First-principles data

Au9In4 (space group #215), (001)-plane biaxial strain: +1.5%
functional: PET-OMat-S (machine-learned potential)
volume: 20 Å³/atom
observed: unstrained Au9In4 (P-43m): volume 18.34 Å³/atom (diffraction)

LaCa6 (space group #148)
functional: DFT-r2SCAN
volume: 42 Å³/atom

Li2PbGeS3Se (space group #35), Cm ordering, 44% unlike pairs
functional: PET-OMat-S (machine-learned potential)
volume: 22 Å³/atom

BaS (space group #186)
functional: DFT-PBEsol
volume: 37 Å³/atom
observed: BaS (Fm-3m): volume 32.58 Å³/atom (diffraction)

Mg3MoN4 (space group #31), (010)-plane biaxial strain: -0.75%
functional: DFT-r2SCAN
volume: 13 Å³/atom

ordered Cd0.25Hg0.75S0.25Te0.75 (space group #38)
functional: DFT-PBEsol
volume: 32 Å³/atom

beta-Ta2N, (0001)-plane biaxial strain: +0.75%
functional: DFT-HSE06
volume: 13 Å³/atom

LiTi3O6 (space group #8)
functional: DFT-PBEsol
volume: 10 Å³/atom

SiC (space group #44)
functional: rev-vdW-DF2
volume: 14 Å³/atom
observed: SiC (R3m): volume 10.33 Å³/atom (diffraction)

alpha-Zn3P2 (space group P42/nmc)
functional: PET-OMAD-S+D3(BJ) (machine-learned potential)
volume: 17 Å³/atom
observed: volume 18.59 Å³/atom (diffraction)

Zn2Sn2BiAsSb2 (space group #1), uniaxially strained by -1.2% along [001]
functional: DFT-PBEsol
volume: 30 Å³/atom

SrRh6Sn3As (space group #187)
functional: DFT-PBEsol
volume: 17 Å³/atom

CaLaCo2Si4 (space group #38)
functional: DFT-r2SCAN
volume: 17 Å³/atom

MgZr2Mo (space group #123), uniaxially strained by +0.75% along [001]
functional: SOGGA11
remark: doubtful: it relaxed to a cell whose proportions differ from the given one's by over 8%
volume: 22 Å³/atom

ZrTiVN3 (space group P3m1), +1.6% biaxial strain in the (0001) plane
functional: PET-OMat-S (machine-learned potential)
volume: 10 Å³/atom

Fe2Co3Ga (space group #12)
functional: DFT-HSE06
volume: 12 Å³/atom

SrAuGe2 (space group #63), (001)-plane biaxial strain: -1%
functional: MACE-MPA-0 (machine-learned potential)
volume: 24 Å³/atom

La3O4At (space group P4/mmm)
functional: PET-MAD-S 1.6 (machine-learned potential)
volume: 21 Å³/atom

TiZrTaSe6 (space group #156), (0001)-plane biaxial strain: +3%
functional: r2SCAN+rVV10
volume: 24 Å³/atom

Ca3Ag3BiP2 (space group #174)
functional: DFT (LDA)
volume: 21 Å³/atom

Nb6W (space group C2/m)
functional: DFT-PBEsol
volume: 17 Å³/atom

Bi2O2Se (space group #139), uniaxially strained by -1.6% along [100]
functional: DFT-PBEsol
volume: 18 Å³/atom
observed: unstrained Bi2O2Se (I4/mmm): volume 18.49 Å³/atom (diffraction)

ordered TaCoSi0.5Ge0.5 (space group #6)
functional: DFT-r2SCAN
volume: 14 Å³/atom

EuNiPb3 (space group #107)
functional: PET-OMat-S (machine-learned potential)
volume: 27 Å³/atom

Ti3MoCo2Si3 (space group #38), (001)-plane biaxial strain: -1%
functional: DFT-r2SCAN
volume: 13 Å³/atom

CsRhS2 (space group #166)
functional: PET-OMat-S (machine-learned potential)
volume: 23 Å³/atom

Ti3FeAl4 (space group P4/mmm)
functional: DFT-PBEsol
volume: 15 Å³/atom

CsKH2Br4 (space group I422)
functional: DFT-PBEsol
volume: 31 Å³/atom

SnSiMn6Ge4 (space group P6/mmm)
functional: MACE-MPA-0 (machine-learned potential)
volume: 15 Å³/atom

W2MoRh (space group #166)
functional: DFT-r2SCAN
volume: 15 Å³/atom

InTaO4 (space group #63), (001)-plane biaxial strain: -0.8%
functional: DFT-PBEsol
volume: 15 Å³/atom
observed: unstrained InTaO4 (P2/c): volume 11.98 Å³/atom (diffraction)

La2Te2S (space group #166)
functional: HSE06+D3
volume: 36 Å³/atom